formula, space group, system, method, calculated bandgap energy [eV], expt.
Rh5Ge, C2/m, +3% biaxial strain in the (001) plane, rSCAN, 0.00, -
CoFeY2Ge4, #5, "+2.25% biaxial strain in (001), no Poisson relaxation", DFT (PBEsol), 0.00, -
AuAg2I3Br2, #2, at the lattice parameters of K2AuI3Br2, HSE06 hybrid DFT, 1.00, -
C10H5F5Fe, #11, external pressure of 1 GPa, DFT-LDA, 2.68, -
Ni2Co2Ru, #12, -, DFT (PBEsol), 0.00, -
ZnPb2Ge2O7, #113, at the lattice parameters of Ca2ZnGe2O7, HSE06 hybrid DFT, 3.22, -
Sc4BaO7, #31, at the lattice parameters of BaGa4O7, HSE06 hybrid DFT, 5.69, -
AlCuMg2Te4, #121, -, HSE06 hybrid DFT, 2.52, -
AlTi2C MAX phase, #194, uniaxially strained by -1% along [1-100], HSE06 hybrid DFT, 0.00, "unstrained AlTi2C (MAX phase, P63/mmc): band gap = 0 eV (a metal, no gap)"
LiGaSnSe4, Aem2, -, HSE06 hybrid DFT, 1.87, -
C6H8N2, P21/c, -, TASK, 3.20, -
Zn3PbSSe3, #25, uniaxially strained by +0.5% along [010], HSE06 hybrid DFT, 1.40, -
Zn2Ni4TiGe, #71, -, HSE06 hybrid DFT, 0.00, -
molybdenum diselenide (MoSe2), #164, -, PBEsol+DMFT, 0.00, "MoSe2 (2H, P63/mmc): band gap = 1.1 eV (indirect, bulk)"
ordered Mg0.25Hg0.25Zn0.25Cd0.25S, #8, -, HSE06 hybrid DFT, 2.09, -
Cs4Cu2PSb, Amm2, -, DFT (PBEsol), 0.99, -
iron digermanide (FeGe2), #140, -, HISS, 0.00, "band gap = 0 eV (metallic, no gap)"
Bi2Ca5O2, #123, biaxially strained by +3.6% in the (001) plane, GW (G0W0@HSE06), 2.29, -
ZnCuCoSr, #160, at the lattice parameters of SrPdCuZn, HSE06 hybrid DFT, 0.00, -
tantalum (Ta), #223, -, OFR2, 0.00, "Ta (Im-3m): band gap = 0 eV (a metal, no gap)"
Cu7InO4, #12, -, vdW-DF-cx, 0.40, -
InYBi2O6, #7, biaxially strained by +1.2% in the (001) plane, r2SCAN meta-GGA, 3.45, -
inverse perovskite InTi3N, -, "[001] axis strained by -2.4%, remaining dimensions unchanged", DFT (PBEsol), 0.00, -
W6Ta, #12, -, LAK, 0.00, -